PBEsol gives MgO2Zn (P-6m2, no. 187) a shear modulus (Hill average) of 51.90 GPa, a Young's modulus (Hill average) of 139.0 GPa, an elastic constant C11 of 196.0 GPa, an elastic constant C12 of 138.2 GPa and an elastic constant C13 of 101.1 GPa. PBE predicts that Co2GeV (Fm-3m, no. 225) (keeping the VCo2Si lattice) has a mean distance to the nearest neighbour of 2.455 Å and a mean distance from the Ge site to its 8 nearest neighbours of 2.455 Å. TPSS gives Pb2Si3 (C2/m, no. 12) (remark: doubtful: it includes the strain energy of another functional's geometry) a formation energy of 0.39 eV per atom. PBE gives beta-AlGaO3 (under biaxial strain of -1.2% in the (010) plane) a calculated smallest direct gap of 3.151 eV. As measured, AlGaO3 (alloy, R-3c) has a band gap of 6.45 eV (film, XPS energy-loss onset). PBEsol gives SnGe2Si3N8 (C2) a transverse speed of sound in a polycrystal of 4.523 km/s and an elastic Debye temperature of 675.6 K. PET-OMAD-S+D3(BJ) (machine-learned potential) predicts that SbBiSe2Te (R3m) has a lowest optical phonon at the zone centre (negative if imaginary) of 53.17 cm⁻¹. LDA gives CdO2Zn (P4/mmm, no. 123) a volume of 11.5 Å³ per atom. PBEsol gives HfRuP (P-62m) a density of 11.76 g/cm³, a mean distance to the nearest neighbour of 2.512 Å, a lattice constant a of 6.366 Å, a lattice constant c of 3.748 Å and a mean distance from the Hf site to its 11 nearest neighbours of 2.814 Å. Experiment gives it a = 6.414, c = 3.753 Å (powder X-ray diffraction).